compound; space group; system; experiment; method; remark; result
ScNb2Mn3; P4/mmm; at 2 GPa; -; r2SCAN meta-GGA; doubtful: the run may have ended in a false, metastable or unconverged electronic or spin state; "unit-cell edge length a 3.092 Å; cell parameter along the c axis 9.386 Å; mass density 7.318 g cm⁻³; avg. NN distance rNN 2.623 Å; shortest Nb–neighbor distance in the first coordination shell 2.553 Å; longest Nb bond length in the first coordination shell 2.725 Å"
Bi₂BaO₄; #12; ε_biax = -1.2% in the (100) plane; -; r²SCAN+D3(BJ); -; "unit-cell edge length a 19.80 Å; unit-cell edge length b 4.376 Å; cell parameter along the c axis 6.078 Å; mass density 7.816 g cm⁻³; avg. NN distance rNN 2.150 Å; shortest Ba–neighbor distance in the first coordination shell 2.637 Å"
CoRhFeSi; #216; -; -; r2SCAN meta-GGA; -; "unit-cell edge length a 5.795 Å; mass density 8.388 g cm⁻³; avg. NN distance rNN 2.509 Å; shortest Si–neighbor distance in the first coordination shell 2.509 Å; longest Si bond length in the first coordination shell 2.509 Å"
Cs2K3NaH4F2; C2; +0.5% biaxial strain in the (001) plane; -; r2SCAN meta-GGA; -; "unit-cell edge length a 6.567 Å; unit-cell edge length b 13.58 Å; cell parameter along the c axis 6.510 Å; mass density 2.638 g cm⁻³; avg. NN distance rNN 2.560 Å; shortest Na–neighbor distance in the first coordination shell 2.288 Å"
W₂GaCuO₆; #146; ε_biax = +0.8% in the (0001) plane; -; r2SCAN meta-GGA; -; "unit-cell edge length a 4.887 Å; cell parameter along the c axis 15.27 Å; mass density 9.417 g cm⁻³; avg. NN distance rNN 1.965 Å; shortest W–neighbor distance in the first coordination shell 2.038 Å; longest W bond length in the first coordination shell 2.091 Å"
NaCsS; #129; -; a = 4.821, c = 7.856 Å (diffraction); HSE06 hybrid DFT; -; "unit-cell edge length a 4.812 Å; cell parameter along the c axis 7.890 Å; mass density 3.417 g cm⁻³; avg. NN distance rNN 3.103 Å"
LiBrF4; I-4; -; -; r2SCAN meta-GGA; -; "unit-cell edge length a 6.428 Å; cell parameter along the c axis 4.382 Å; mass density 2.987 g cm⁻³; avg. NN distance rNN 1.877 Å; average distance d_avg from Br to the 4 nearest atoms 1.911 Å"
Ti₃Se; #63; -; -; r2SCAN meta-GGA; -; "unit-cell edge length a 3.410 Å; unit-cell edge length b 9.531 Å; cell parameter along the c axis 8.016 Å; mass density 5.674 g cm⁻³; avg. NN distance rNN 2.589 Å"
AlCuPdIr; #216; -; -; r2SCAN meta-GGA; -; "unit-cell edge length a 5.974 Å; mass density 12.12 g cm⁻³; avg. NN distance rNN 2.587 Å; shortest Cu–neighbor distance in the first coordination shell 2.587 Å; longest Cu bond length in the first coordination shell 2.587 Å"
Fe₂Pt₅Ni; #139; ε_biax = -3.6% in the (001) plane; -; r2SCAN meta-GGA; -; "unit-cell edge length a 5.283 Å; cell parameter along the c axis 7.872 Å; mass density 17.32 g cm⁻³; avg. NN distance rNN 2.641 Å; shortest Ni–neighbor distance in the first coordination shell 2.641 Å; longest Ni bond length in the first coordination shell 2.713 Å"
GaAl5N4P2; P3m1; at 1.5 GPa; -; r2SCAN meta-GGA; -; "unit-cell edge length a 3.327 Å; cell parameter along the c axis 16.46 Å; mass density 3.394 g cm⁻³; avg. NN distance rNN 1.972 Å; shortest Ga–neighbor distance in the first coordination shell 1.973 Å; longest Ga bond length in the first coordination shell 2.197 Å"
GaBr₂I; #194; -; -; r2SCAN meta-GGA; -; "unit-cell edge length a 4.681 Å; cell parameter along the c axis 17.24 Å; mass density 3.618 g cm⁻³; avg. NN distance rNN 2.828 Å"
MgBa₂H₆; #164; -; a = 5.731, c = 4.519 Å (298 K, synchrotron powder XRD); r2SCAN meta-GGA; -; "unit-cell edge length a 5.694 Å; cell parameter along the c axis 4.518 Å; mass density 3.992 g cm⁻³; avg. NN distance rNN 2.140 Å"
trigonal barium disilicide; #164; -; a = 4.047, c = 5.33 Å (diffraction), density 4.26 g/cm³ (high-pressure form, EuGe2 type); r2SCAN meta-GGA; -; "unit-cell edge length a 4.053 Å; cell parameter along the c axis 5.376 Å; mass density 4.201 g cm⁻³; avg. NN distance rNN 2.730 Å; average distance d_avg from Ba to the 6 nearest atoms 3.310 Å"
AlCuSTe; #9; ε_biax = +2% in the (001) plane; -; r2SCAN meta-GGA; -; "unit-cell edge length a 8.161 Å; unit-cell edge length b 8.161 Å; cell parameter along the c axis 6.769 Å; mass density 4.551 g cm⁻³; avg. NN distance rNN 2.384 Å; shortest Te–neighbor distance in the first coordination shell 2.607 Å"
Rh₂MgCa₂; #71; -; -; DFT (PBEsol); -; "unit-cell edge length a 4.204 Å; unit-cell edge length b 5.760 Å; cell parameter along the c axis 8.592 Å; mass density 4.952 g cm⁻³; avg. NN distance rNN 2.771 Å"